[r2SCAN] NbVF6 (space group P-1): calculated Eg^dir = 0.45 eV
[r2SCAN+rVV10] AgFeCl6 (space group P-1): magnetic moment per atom = 0.0 μB per atom
[r2SCAN] Fe3CoB2 (space group Fmm2): maximum atomic magnetic moment μ_max = 2.56 μB, saturation magnetization = 1.81 T, absolute DOS spin polarization at EF = 60 %, energy gain of the FM state over the most stable alternative spin configuration = 132 meV per magnetic atom
[GW (G0W0@HSE06)] LiGaS2 (space group Pna21), start: HSE06: calculated energy band gap = 5.1 eV [experiment: band gap = 4.15 eV (orthorhombic Pna21, single crystal, optical absorption)]
[r2SCAN] MnCrTe2I (space group Pnma): average volume per atom = 29 Å³ per atom
[r2SCAN+U] Ba6Cr5SiO16 (space group Pmn2_1): magnetic moment per atom = 0.0 μB per atom
[r2SCAN] Pd2AgZn (space group P4/mmm): shear modulus G = 47 GPa, tensile modulus = 127 GPa
[PBE] PuPdSn (space group P-62m): maximum atomic magnetic moment μ_max = 5.06 μB, saturation magnetization = 0.00 T, absolute DOS spin polarization at EF = 0.0 %, energy gain of the FM state over the most stable alternative spin configuration = -2 meV per magnetic atom
[r2SCAN] RbPt4P (space group P-1): ΔEf = -0.3 eV per atom
[r2SCAN] Pb2HfGeO6 (space group Fm-3m): ΔEf = -2.2 eV per atom
[r2SCAN+rVV10] Fe2Al2O5(OH)3 (space group Pm): density ρ = 3.97 g/cm3, E_coh = 5.15 eV per atom
[PBEsol+DMFT at 600 K] quadruple perovskite CaCu3Ru4O12, double counting: following, kelvin: 600: spectral weight on magnetic ions normalised to the total at the poorer edge of the DMFT energy gap, assigned 0 if there is no gap or a broad band sets it = 0.0 %
[PBE] Cs2FeBr6 (space group Fm-3m): magnetic moment per atom = 0.4 μB per atom
[r2SCAN+rVV10] MnP2O6 (space group Ibam): ΔEf = -2.3 eV per atom
[r2SCAN] Mn2O3 (space group R-3): density ρ = 5.23 g/cm3, E_coh = 5.06 eV per atom [experiment: Mn2O3 (Ia-3): cohesive energy = 2267.9 kJ/mol, or 4.701 eV per atom (298.15 K, atomisation enthalpy at 298 K); Mn2O3 (phase not stated): density = 4.8 g/cm³]
[r2SCAN+U] Na2NiF5 (space group C2/c): calculated Eg^dir = 1.70 eV